{"compound": "Ga2Al3N5", "space_group": "I4/mmm", "system": "at 8 GPa", "method": "r²SCAN", "a [Å]": 2.883, "unit-cell parameter c [Å]": 20.40, "calculated density [g/cm3]": 5.688, "⟨dNN⟩ [Å]": 2.017, "minimum distance from N to its nearest neighbors [Å]": 1.984, "distance from nitrogen to the furthest atom in its first coordination sphere [Å]": 2.061}
{"compound": "Cu2 Hg1 S1 Sn1 Te3", "space_group": "Cm", "system": "pressurized to 4.5 GPa", "method": "r²SCAN", "a [Å]": 8.383, "b [Å]": 8.426, "unit-cell parameter c [Å]": 7.187, "calculated density [g/cm3]": 6.898, "⟨dNN⟩ [Å]": 2.413, "minimum distance from Te to its nearest neighbors [Å]": 2.515}
{"compound": "Pd1 Sn2", "space_group": "Fm-3m", "method": "r²SCAN", "a [Å]": 6.482, "calculated density [g/cm3]": 8.386, "⟨dNN⟩ [Å]": 2.807, "average nearest-neighbor distance around Sn (CN = 4) [Å]": 2.807}
{"compound": "Ba1 Fe2 P2", "space_group": "I4/mmm", "method": "GGA-PBEsol", "a [Å]": 3.774, "unit-cell parameter c [Å]": 12.07, "calculated density [g/cm3]": 6.006, "⟨dNN⟩ [Å]": 2.402, "average nearest-neighbor distance around Ba (CN = 22) [Å]": 3.551, "expt.": "a = 3.844 Å (single crystal, single-crystal X-ray diffraction)"}
{"compound": "Hf3TiO8", "space_group": "C2/m", "system": "-2.4% biaxial strain in the (001) plane", "method": "r²SCAN", "a [Å]": 9.298, "b [Å]": 6.167, "unit-cell parameter c [Å]": 4.924, "calculated density [g/cm3]": 8.367, "⟨dNN⟩ [Å]": 2.001, "minimum distance from O to its nearest neighbors [Å]": 1.956}
{"compound": "Cd2 O5 Zn3", "space_group": "Imm2", "method": "r²SCAN", "a [Å]": 3.326, "b [Å]": 16.77, "unit-cell parameter c [Å]": 4.803, "calculated density [g/cm3]": 6.212, "⟨dNN⟩ [Å]": 2.014}
{"compound": "Ba2 Ge1 O6 Si1", "space_group": "P21", "method": "GGA-PBEsol", "a [Å]": 4.567, "b [Å]": 12.64, "unit-cell parameter c [Å]": 5.637, "calculated density [g/cm3]": 4.810, "conventional-cell β [°]": 90.19}
{"compound": "Au2 Ba1 Ga2 Hf1", "space_group": "Amm2", "method": "r²SCAN", "a [Å]": 7.887, "b [Å]": 4.470, "unit-cell parameter c [Å]": 7.766, "calculated density [g/cm3]": 10.30, "⟨dNN⟩ [Å]": 2.805, "average nearest-neighbor distance around Hf (CN = 12) [Å]": 2.961}
{"compound": "CsLaSe2", "space_group": "R-3m", "method": "r²SCAN", "a [Å]": 4.485, "unit-cell parameter c [Å]": 25.13, "calculated density [g/cm3]": 4.891, "⟨dNN⟩ [Å]": 3.198}
{"compound": "Fe1 La1 Rh1 Si2", "space_group": "F222", "method": "GGA-PBEsol", "a [Å]": 5.741, "b [Å]": 5.743, "unit-cell parameter c [Å]": 10.01, "calculated density [g/cm3]": 7.120, "⟨dNN⟩ [Å]": 2.502, "average nearest-neighbor distance around Rh (CN = 4) [Å]": 2.334}
{"compound": "Cd1 O2 Zn1", "space_group": "I-42d", "method": "r²SCAN", "a [Å]": 4.870, "unit-cell parameter c [Å]": 9.327, "calculated density [g/cm3]": 6.300, "⟨dNN⟩ [Å]": 2.029}
{"compound": "barium aluminum tantalate", "space_group": "Fm-3m", "system": "pressurized to 15 GPa", "method": "r²SCAN", "a [Å]": 7.788, "calculated density [g/cm3]": 8.137, "⟨dNN⟩ [Å]": 2.088, "minimum distance from Al to its nearest neighbors [Å]": 1.913, "distance from aluminum to the furthest atom in its first coordination sphere [Å]": 1.913, "change in cell volume [%]": -6.885}
{"compound": "Ag2 S2 Si1 Te2 Zn1", "space_group": "C2", "method": "HSE", "a [Å]": 13.69, "b [Å]": 5.699, "unit-cell parameter c [Å]": 5.620, "calculated density [g/cm3]": 5.179, "⟨dNN⟩ [Å]": 2.381, "conventional-cell β [°]": 113.2}
{"compound": "Co1 I1 Te1", "space_group": "Pmmn", "system": "pressurized to 1 GPa", "method": "r2SCAN+rVV10", "a [Å]": 3.761, "b [Å]": 5.044, "unit-cell parameter c [Å]": 8.000, "calculated density [g/cm3]": 6.860, "⟨dNN⟩ [Å]": 2.541, "minimum distance from Co to its nearest neighbors [Å]": 2.524}
{"compound": "WAlS4", "space_group": "Cmmm", "method": "r²SCAN", "a [Å]": 7.914, "b [Å]": 8.427, "unit-cell parameter c [Å]": 3.426, "calculated density [g/cm3]": 4.928, "⟨dNN⟩ [Å]": 2.352, "average nearest-neighbor distance around S (CN = 3) [Å]": 2.393}
{"compound": "Ti2PtNiGe2", "space_group": "P-4m2", "method": "r²SCAN", "a [Å]": 4.072, "unit-cell parameter c [Å]": 5.861, "calculated density [g/cm3]": 8.456, "⟨dNN⟩ [Å]": 2.476}
{"compound": "Ga3PAs2", "space_group": "P3m1", "method": "r²SCAN", "a [Å]": 3.955, "unit-cell parameter c [Å]": 9.692, "calculated density [g/cm3]": 4.933, "⟨dNN⟩ [Å]": 2.404, "minimum distance from As to its nearest neighbors [Å]": 2.433, "distance from arsenic to the furthest atom in its first coordination sphere [Å]": 2.453}
{"compound": "Ac1 Na2 S4 Y1", "space_group": "P2/m", "method": "r²SCAN", "a [Å]": 7.077, "b [Å]": 4.166, "unit-cell parameter c [Å]": 7.247, "calculated density [g/cm3]": 4.053, "⟨dNN⟩ [Å]": 2.855, "conventional-cell β [°]": 110.0}
{"compound": "Au1 Ca2 P2 Pt1", "space_group": "Amm2", "method": "r²SCAN", "a [Å]": 8.307, "b [Å]": 4.129, "unit-cell parameter c [Å]": 7.139, "calculated density [g/cm3]": 7.245, "⟨dNN⟩ [Å]": 2.622, "average nearest-neighbor distance around Pt (CN = 3) [Å]": 2.382}
{"compound": "Co3 Pt1 Sc2", "space_group": "R-3m", "method": "r²SCAN", "a [Å]": 4.804, "unit-cell parameter c [Å]": 13.26, "calculated density [g/cm3]": 8.683, "⟨dNN⟩ [Å]": 2.583}
{"compound": "CrB-type vanadium monoboride", "method": "r²SCAN", "a [Å]": 3.030, "b [Å]": 8.005, "unit-cell parameter c [Å]": 2.957, "calculated density [g/cm3]": 5.718, "⟨dNN⟩ [Å]": 2.005, "minimum distance from V to its nearest neighbors [Å]": 2.224, "expt.": "a = 3.06, b = 8.048, c = 2.972 Å (on the paper's own axes), density 5.6 g/cm³ (orthorhombic, theoretical density)"}
{"compound": "Co2PdSn4", "space_group": "R-3m", "method": "r²SCAN", "a [Å]": 4.081, "unit-cell parameter c [Å]": 27.36, "calculated density [g/cm3]": 8.825, "⟨dNN⟩ [Å]": 2.605, "minimum distance from Pd to its nearest neighbors [Å]": 2.683, "distance from palladium to the furthest atom in its first coordination sphere [Å]": 2.762}
{"compound": "B1 Pt1 Rh2 Y1", "space_group": "P4/mmm", "method": "GGA-PBEsol", "a [Å]": 4.189, "unit-cell parameter c [Å]": 4.173, "calculated density [g/cm3]": 11.36, "⟨dNN⟩ [Å]": 2.263}
{"compound": "1T-HfSe2", "space_group": "P-3m1", "system": "+2% uniaxial strain along [0001]", "method": "r2SCAN+D3(BJ)", "a [Å]": 3.742, "unit-cell parameter c [Å]": 6.322, "calculated density [g/cm3]": 7.288, "⟨dNN⟩ [Å]": 2.663, "minimum distance from Se to its nearest neighbors [Å]": 2.663, "distance from selenium to the furthest atom in its first coordination sphere [Å]": 2.663, "expt.": "unstrained HfSe2 (1T, P-3m1): a = 3.74, c = 6.14 Å; unstrained HfSe2 (P-3m1): density 7.46 g/cm³"}